Calculated properties

As measured, Al0.5In0.5P (alloy, F-43m) has a smallest direct gap of 2.61 eV (film, 6e+17 carriers per cm³, p-type cladding layer in laser structure, photoreflectance). We ran HSE03 on the (11-20) surface of CuPt-ordered InAlP2 (space group R3m) (10.0 Å film) and found that its computed smallest direct gap is 1.943 eV.
When Cu4Zn (space group I4/m) is calculated with revPBE (remark: doubtful: it includes the strain energy of another functional's geometry), the formation energy is -0.06 eV/atom.
When the (110) surface of W4Mo3 (space group I4/mmm) (8.9 Å film) is calculated with PBEsol (remark: doubtful), the density of states within about 0.2 eV of the Fermi level is 0.840 states/eV per atom.
When TaNbAl6 (space group C2/m) is calculated with PBE, the lattice constant a is 9.427 Å, the lattice constant b is 3.857 Å, the lattice constant c is 7.713 Å, the density is 5.655 g/cm³, the mean distance to the nearest neighbour is 2.725 Å and the β of the conventional cell is 114.1 °.
We ran PBE on the (11-20) face of InGaNAs (space group R3m) (5.6 Å film) and found that its mean distance to the nearest neighbour is 2.176 Å, its distance between the film's outermost nuclei is 4.820 Å and its shortest distance between two atoms is 1.923 Å.
We ran WC on Ga2AlP3 (space group P3m1) and found that its computed widest gap near the Fermi level is 1.410 eV and its computed gap between filled and empty levels is 1.410 eV.
When a two-dimensional crystal of Al2TeSe (space group R3m) (1 layer) is calculated with PBE+D3(BJ), the mean distance to the nearest neighbour is 2.549 Å, the height between the outermost atoms is 5.015 Å and the lattice constant a is 3.902 Å.
We ran MS2 on the neutral V_Pt defect (site 1 of 5) in Pt5S4Se6 (space group P1) (30-atom cell, from the pure elements) (remark: doubtful: it includes the strain energy of another functional's geometry) and found that its formation energy is 3.13 eV.
We ran optB88-vdW on a two-dimensional crystal of Ge4SSe3 (space group Pmc2_1) (2 layers) (remark: doubtful) and found that its electron affinity is 3.66 eV.
Experimentally, Pb2SnSe3 (alloy, Fm-3m) has a band gap of 0.1 eV (film, doped, 2 K, infrared Landau-level magneto-spectroscopy). When the (11-20) surface of Pb2SnSe3 (space group P-3m1) (8.6 Å film) is calculated with HSE06, the computed smallest direct gap is 1.527 eV.
We ran PBE on the (11-20) face of Hf3N2 (space group R3m) (8.0 Å film) and found that its work function is 3.56 eV.
We ran r²SCAN on CoNiAl2 (space group P21) and found that its lattice constant a is 4.565 Å, its lattice constant b is 4.559 Å and its lattice constant c is 4.572 Å.
When a sheet of CrOCl (space group Pmmn) (1 layer) is calculated with rev-vdW-DF2, the electron affinity is 5.15 eV.
Measurements on undoped BaSnO3 (perovskite, Pm-3m) find a band gap of 3.1 eV. We ran HSE06@PBE on the Zr_Sn defect in cubic perovskite barium stannate (1 in 8) and found that its computed widest gap near the Fermi level is 2.945 eV and its computed gap between filled and empty levels is 2.945 eV.
When the (11-20) face of CdHgZnS3 (space group P3m1) (8.0 Å film) is calculated with HSE06@PBE, the ionization energy is 6.58 eV.
We ran EAM (force field) on the (10-10) face of L11 CoPt (6.2 Å film) and found that its surface energy is 2.59 J/m2.